First-principles data

At the DFT-r2SCAN level, triclinic lithium iron hydride Li3FeH7 (P1) shows a computed bandgap energy of 2.49 eV. According to DFT-r2SCAN, hexagonal lanthanum niobium antimonide La3NbSb5 (P6_3/mcm) has an atomic volume of 28.1 Å³ per atom. As measured, MoSi2 (tetragonal, I4/mmm) has a formation enthalpy of -131.8 kJ/mol (298 K). According to DFT-r2SCAN, β-MoSi2 (P6422) has a heat of formation of -0.44 eV atom⁻¹. According to DFT-r2SCAN, orthorhombic Ca-Pt-Zn compound Ca2Pt2Zn (Fdd2) has a density ρ of 8.41 g/cm³, an energy relative to competing phases of 24 meV atom⁻¹, a cohesive energy of the solid of 4.33 eV atom⁻¹ and a density of states at the Fermi energy of 0.29 per eV per atom. According to DFT-PBE, hexagonal Tc-Be compound TcBe3 (P6_3/mmc) has a shear modulus of 38 GPa and an E-modulus of 106 GPa. At the DFT-r2SCAN level, trigonal Er-Rh-Zn compound Er2Rh3Zn (P-3m1) shows a heat of formation of -0.81 eV atom⁻¹. At the r2SCAN+rVV10 level, tetragonal Cl4Cs4MnSe (P-4m2) shows a net magnetization of 0.00 μB per atom. According to r2SCAN+rVV10, tetragonal SrN2 (strontium diazenide) (I4/mmm) has an atomic volume of 15.2 Å³ per atom. At the r2SCAN+rVV10 level, orthorhombic ClCoO3Sr2 (Pmmn) shows a heat of formation of -2.49 eV atom⁻¹. According to DFT-PBE, hexagonal Tb-Pd-In compound TbPdIn (P-62m) has an atomic volume of 22.3 Å³ per atom. According to r2SCAN+rVV10, monoclinic CIY (C2/m) has a net magnetization of 0.00 μB per atom. According to DFT-r2SCAN, MgNi3O6 (R3) has a heat of formation of -1.42 eV atom⁻¹. According to DFT-PBE, tetragonal Pd-Ga compound Pd4Ga (I4/m) has a heat of formation of -0.38 eV atom⁻¹. As measured, CoFeCrO4 (spinel, Fd-3m) has a saturation moment per atom of 0.143 μB (4 K). At the r2SCAN+U level, CoFeCrO4 (Imma) shows a highest magnetic moment on any atom of 3.99 μB, a magnetisation μ_0M of 0.31 T and a min(E_non-FM) − E_FM of -75 meV per magnetic atom. According to DFT-r2SCAN, tetragonal SrSO4 (strontium sulfate) (I4_1/a) has an optical dielectric constant calculated with r2SCAN of 2.71. At the r2SCAN+U+rVV10 level, MnZrBr6 (P-31c) shows a net magnetization of 0.00 μB per atom. When KCN (I, Fm-3m) is measured, the formation enthalpy is -113.47 kJ/mol (298.15 K, solution calorimetry). At the DFT-PBE level, orthorhombic KCN (potassium cyanide) (Imm2) shows a heat of formation of -0.27 eV atom⁻¹. At the DFT-r2SCAN level, cubic Mg-Ag-Sn compound MgAgSn (F-43m) shows an atomic volume of 22.6 Å³ per atom. At the DFT-r2SCAN level, rhombohedral lithium strontium fluoride LiSr2F4 (R3m) shows a net magnetization of 0.00 μB per atom. According to DFT-r2SCAN, tetragonal Pt-Pb compound PtPb2 (I4/mmm) has a computed bandgap energy of 0.00 eV. According to HSE06+D3, monoclinic BiSe2 (bismuth diselenide) (C2/m) has a net magnetization of 0.00 μB per atom. At the r2SCAN+rVV10 level, hexagonal barium silver antimonide BaAgSb (P6_3/mmc) shows a bulk modulus B of 46 GPa. According to DFT-PBE, Rb2Mn5Te6 (Cm) has a net magnetization of 0.00 μB per atom. At the DFT-HSE06 level, tetragonal Li2CaGeO4 (lithium calcium germanate) (I-4) shows a computed bandgap energy of 5.55 eV. At the DFT-PBE level, orthorhombic lanthanum iridium silicide LaIr3Si2 (Imma) shows a density ρ of 12.65 g/cm³, an energy relative to competing phases of -53 meV atom⁻¹, a cohesive energy of the solid of 6.84 eV atom⁻¹ and a density of states at the Fermi energy of 0.22 per eV per atom. At the a Pourbaix diagram (r2SCAN+U, with tabulated energies of ions and oxides) level, rhombohedral nickel iron titanium oxide Ni12Fe11TiO32 (R3m) shows a maximum fraction of atoms other than O and H dissolved or released as gas at pH 14 between 0.6 and 1.5 V of 27 %, a volume ratio of oxygen-containing solid products to the parent phase at its least stable potential between 0.6 and 1.5 V at pH 14 of 0.8 and a largest thermodynamic driving force for aqueous decomposition at pH 14 over the 0.6 to 1.5 V potential window of 0.05 eV atom⁻¹. According to DFT-r2SCAN, rhombohedral AsB3S2 (R3m) has a net magnetization of 0.00 μB per atom. According to DFT-HSE06, tetragonal potassium hafnium selenide K4HfSe4 (I-42m) has a computed minimum direct band gap of 3.46 eV and a density ρ of 2.43 g/cm³. Experimentally, NaSbS2 (β, NaCl type, high-temperature modification, Fm-3m) has a density of 3.6 g/cm³ (X-ray density). According to DFT-PBE, NaSbS2 (P21/c) has a density ρ of 3.35 g/cm³, an energy relative to competing phases of 18 meV atom⁻¹ and a cohesive energy of the solid of 3.15 eV atom⁻¹. According to r2SCAN+D3, Sr3V2O8 (R-3m) has a heat of formation of -3.15 eV atom⁻¹. When Bi2Te3 (R-3m) is measured, the volume is 33.95 Å³/atom (diffraction). At the DFT-PBE level, orthorhombic Bi2Te3 (bismuth telluride) (Pnma) shows an atomic volume of 37.9 Å³ per atom. At the r2SCAN+rVV10 level, rhombohedral mercury hafnium selenide HgHfSe2 (R-3m) shows a bulk modulus B of 27 GPa.